Simulation summary

crystal & symmetry & system & functional & remark & result & lab value \\
\hline
Pb$_2$Cs$_2$Br$_5$I & Cmmm, no. 65 & +0.8% isotropic strain within the (010) plane & GGA-PBEsol & - & calculated E$_g$ (direct) 1.484 eV & - \\
Ag$_3$Ni & P4/mmm, no. 123 & - & PW91 & - & mean Fermi speed 5.435 10⁵ m/s & - \\
ordered Sn$_{0.5}$Ge$_{0.5}$O$_2$ & P-42$_1$m, no. 113 & - & GGA-PBE & - & lowest zone-center optical phonon frequency (negative if imaginary) 122.6 cm^-1 & - \\
ZnGeN$_2$ & R3m, no. 160 & under biaxial strain of +1.6% in the (0001) plane, other dimensions fixed & LDA & - & E$_{strained}$ − E$_{unstrained}$ 7.292 meV/atom; mean biaxial stress (tension positive) 6.501 GPa & - \\
rock-salt PbTe & Fm-3m, no. 225 & - & GW (G0W0@PBE) & - & calculated E$_g$ (direct) 1.015 eV & smallest direct gap = 0.32 eV (rocksalt, 300 K) \\
CaTiO3 & P4mm & - & SevenNet-l3i5+D3(BJ) (machine-learned potential) & - & V/N 11.8 Å3/atom & CaTiO3 (Pnma): volume = 11.17 Å³/atom (diffraction) \\
AgCoO2 & R-3m & +3% shear strain between [0001] and [11-20] & HSE & - & calculated E$_g$ (direct) 3.452 eV & - \\
Ni$_2$Pd$_3$CoSi$_3$ & P3m1, no. 156 & - & GGA-PBEsol & - & heat of formation -0.30 eV per atom & - \\
Ga$_2$Ca$_5$As$_6$ & Pbam, no. 55 & -1.2% isotropic strain within the (100) plane & r²SCAN & - & lattice parameter a 11.45 angstrom; cell parameter along the b axis 13.02 angstrom; c 4.103 angstrom; crystallographic density D$_x$ 4.286 g cm⁻³; mean NN distance 2.675 angstrom; distance from gallium to the closest atom in its first coordination shell 2.467 angstrom & Ga2Ca5As6 (Pbam): a = 11.357, b = 13.224, c = 4.138 Å (diffraction, on the paper's own axes); unstrained Ga2Ca5As6 (orthorhombic, Pbam): density = 4.218 g/cm³ (X-ray density) \\
Zn$_4$MnS$_5$ & P3m1, no. 156 & P3m1 ordering, 10% unlike pairs & SevenNet-0 (machine-learned potential) & - & V/N 20.6 Å3/atom & - \\
CrKRb$_2$F$_6$ & Fm-3m, no. 225 & cell parameters taken from Rb$_2$AgCrF$_6$ & GGA-PBE & - & mean NN distance 2.211 angstrom; mean K-site bond distance (CN = 6) 2.462 angstrom & - \\
AlGaMn$_4$O$_7$ & P6$_3$/mmc, no. 194 & - & PBE+U & - & V/N 12.4 Å3/atom & - \\
Ta$_2$Al$_2$Pb$_3$BaO$_{12}$ & I4mm, no. 107 & - & r2SCAN+rVV10 & - & heat of formation -2.70 eV per atom & - \\
luzonite-type In$_{0.25}$Ga$_{0.75}$As & - & -2.4% isotropic strain within the (001) plane & GGA-PBEsol & doubtful: the gap is so narrow that the bands may be crossed or inverted & calculated E$_{gap}$ 0.14 eV & In0.25Ga0.75As (alloy, F-43m): band gap = 1.18 eV (film, strained on GaAs, optical measurement) \\
Ga$_2$InScO$_6$ & R3, no. 146 & - & MACE-MPA-0 (machine-learned potential) & - & bulk modulus B 177 GPa & - \\
Zr$_2$Si & I4/mcm, no. 140 & +4.5% isotropic strain within the (001) plane & GGA-PBEsol & - & lattice parameter a 6.855 angstrom; c 5.132 angstrom; crystallographic density D$_x$ 5.799 g cm⁻³; mean NN distance 2.778 angstrom; distance from zirconium to the closest atom in its first coordination shell 2.884 angstrom; longest center-to-vertex distance in the Zr coordination polyhedron 3.652 angstrom & unstrained Zr2Si (C16, I4/mcm): a = 6.609, c = 5.298 Å; unstrained Zr2Si (tetragonal, I4/mcm): density = 5.99 g/cm³ (theoretical density) \\